DFT results

According to GGA-PBEsol, high quartz (silica) (+0.5% isotropic strain within the (0001) plane) has an energy relative to the unstrained cell of 0.284 meV/atom and a mean in-plane stress, positive in tension of 0.707 GPa. At the RPBE level, InGaSb2 in P3m1 shows a formation energy of -0.14 eV/atom. According to HSE06@PBE, a sheet of BiSbIBr5 (remark: doubtful) has an ionization energy of 7.29 eV. At the rev-vdW-DF2 level, a sheet of Hf2ZrS6 shows an ionization energy of 6.49 eV. According to GGA-PBEsol, chalcopyrite silver aluminum telluride has a volume of 29.8 Å³/atom. Experimentally, it has a volume of 29.31 Å³/atom (diffraction). At the MACE-MPA-0 (machine-learned potential) level, K1 La1 Nb2 O6 in P4/mmm shows a volume of 13.5 Å³/atom. At the PBE+D3(BJ) level, zinc-blende mercury selenide shows a bulk modulus of 48 GPa. Experiment gives it a bulk modulus of 50 GPa. According to PBE+D3(BJ), Ge3 S4 Se2 in P-3m1 has an elastic constant C33 of 34.65 GPa, an elastic constant C44 of 10.86 GPa and a Poisson's ratio (Hill average) of 0.260.